NiAs-type CoSe in P63/mmc by r2SCAN+rVV10 → average volume per atom 15.4 Å3/atom [experiment: volume 15.12 Å³/atom (diffraction)]
La₄AsO₂ in #143 by r2SCAN+rVV10 → average volume per atom 24.1 Å3/atom